Simulation summary

| Crystal | Symmetry | Case | Theory | Remark | Computed Eg [eV] | expt. |
|---|---|---|---|---|---|---|
| Mg₃SSeTe | No. 156 | - | hybrid DFT (HSE06) | - | 2.29 | - |
| TiCr₂Ge₆ | No. 21 | biaxial ε∥ = -3%, (001) plane | DFT (PBEsol) | - | 0.00 | - |
| Ge₂As₂Te₅ | No. 164 | ordering with P3̄m1 symmetry, 29% of pairs unlike | rev-vdW-DF2 | - | 0.33 | - |
| Mn₂AgZn | No. 123 | - | LDA (VWN) | not the ground state | 0.00 | - |
| Mg₂Zn₂SeTe₃ | No. 6 | biaxial ε∥ = +3%, (001) plane | B3LYP | - | 1.91 | - |
| α-lithium gallium oxide | - | - | DFT (r2SCAN) | - | 4.76 | LiGaO2 (Pna21): band gap = 5.2 eV |
| cubic BTO | No. 221 | biaxial ε∥ = +0.8%, (001) plane | GW (G0W0 from PBE) | - | 2.97 | unstrained BaTiO3 (Pm-3m): band gap = 3.41 eV (thermal gap from high-temperature equilibrium conductivity (above 600 C), conductivity minimum vs PO2) |
| Cs2TlBiCl6 | Fm-3m | - | HSE06@PBE | - | 2.82 | - |
| titanium(IV) sulfide (TiS₂) | No. 164 | - | r2SCAN+rVV10 | doubtful: the gap is so narrow that the bands may be crossed or inverted | 0.13 | band gap = 0.3 eV (CdI2 type, single crystal) |
| sodium tantalum oxide (NaTaO₃) | No. 127 | external pressure of 8 GPa | DFT (PBEsol) | - | 2.40 | NaTaO3 (orthorhombic perovskite, Pnma) at ambient pressure: band gap = 4.0 eV |
| MoSSe | No. 187 | under biaxial strain of +1.6% in the (0001) plane, other dimensions fixed | hybrid DFT (HSE06) | - | 0.74 | MoSSe (P3m1): band gap = 1.96 eV (film, 1 layer, 13 K, scanning tunnelling spectroscopy) |
| Sb4SSe5 | - | sheet | DFT (PBEsol) | - | 0.43 | - |